Within linear response in r2SCAN, Hf2TlC [No. 194] is found to have an electron-phonon mass enhancement parameter λ at the r2SCAN level of 0.17.
Within linear response in r2SCAN, Ni2BeSi [No. 225] is found to have an electron-phonon mass enhancement parameter λ at the r2SCAN level of 0.41.
In experiments on YB2C2 (P4/mbm), the electron–phonon coupling constant is 0.4 (polycrystal, by McMillan's formula, McMillan formula with Tc = 1.0 K). YB2C2 [No. 127] was studied in linear response in r2SCAN, where its electron-phonon mass enhancement parameter λ at the r2SCAN level equals 0.49.
Ac3ThBi4 [No. 221] was studied in linear response in r2SCAN, where its electron-phonon mass enhancement parameter λ at the r2SCAN level equals 0.19.
TlBaCu4Se4 [Cmmm] was studied in linear response in r2SCAN, where its electron-phonon mass enhancement parameter λ at the r2SCAN level equals 0.37.
Hf6Te2S [No. 164] was studied in linear response in r2SCAN, where its electron-phonon mass enhancement parameter λ at the r2SCAN level equals 0.21.
Within linear response in r2SCAN, ordered Hf2Te0.5S0.5 [No. 194] is found to have an electron-phonon mass enhancement parameter λ at the r2SCAN level of 0.23.
Within linear response in r2SCAN, Zr6NbN7 [No. 148] is found to have an electron-phonon mass enhancement parameter λ at the r2SCAN level of 1.04.
LaBi2 [No. 12] was studied in linear response in r2SCAN, where its electron-phonon mass enhancement parameter λ at the r2SCAN level equals 0.47.
Sc3Si5 [P-62m] was studied in linear response in r2SCAN, where its electron-phonon mass enhancement parameter λ at the r2SCAN level equals 0.51.
ScHf3N4 [No. 166] was studied in linear response in r2SCAN, where its electron-phonon mass enhancement parameter λ at the r2SCAN level equals 0.70.
Within linear response in r2SCAN, In11S16 [No. 166] is found to have an electron-phonon mass enhancement parameter λ at the r2SCAN level of 0.50.